Computed values

| Crystal | Symmetry | Case | observed | Method | Volume [Å³ per atom] |
|---|---|---|---|---|---|
| ordered Ga0.5Al0.5P | R3m | - | - | DFT (PBEsol) | 20.3 |
| fluorite-type PtGa2 | - | -3% biaxial strain in the (110) plane | unstrained PtGa2 (Fm-3m): volume = 17.21 Å³/atom (diffraction) | DFT (PBEsol) | 16.9 |
| rock-salt CaO | Fm-3m | +0.8% uniaxial strain along [111] | unstrained CaO (Fm-3m): volume = 13.92 Å³/atom (298 K, diffraction) | rigid-ion Morse (force field) | 13.6 |
| zinc-blende cadmium telluride | F-43m | - | volume = 34.01 Å³/atom (diffraction) | r2SCAN meta-GGA | 35.0 |